DFT results

Mg$_{6}$NPZn$_{2}$ (space group No. 123) was studied in PBE+D3, where its density of states within about 0.2 eV of the Fermi energy equals 0.379 states/eV per atom.
Within PW91, AlIn$_{4}$N$_{6}$Sb (space group No. 156) is found to have a calculated E$_{gap}$ of 0.00 eV.
Experimentally, ZrFe2 (Fd-3m) has an ordered moment of 2.11 μB (for Fe, leaving out a diffuse negative magnetisation, at 4.2 K, by polarised neutron diffraction, on a single crystal). Within optB88-vdW, C15 ZrFe2 (space group Fd-3m) (-2.25% uniaxial strain along [110], other dimensions held) is found to have a density of states within about 0.2 eV of the Fermi energy of 1.135 states/eV per atom, a spin polarisation near the Fermi level of -17.80 % and a maximum local spin moment of 1.570 μB.
Measurements on ITl (Cmcm) find a band gap of 2.87 eV (single crystal, 2 K, polarised reflectance). Within HSE06@PBE, ITl (space group No. 63) is found to have a calculated E$_{gap}$ of 2.52 eV.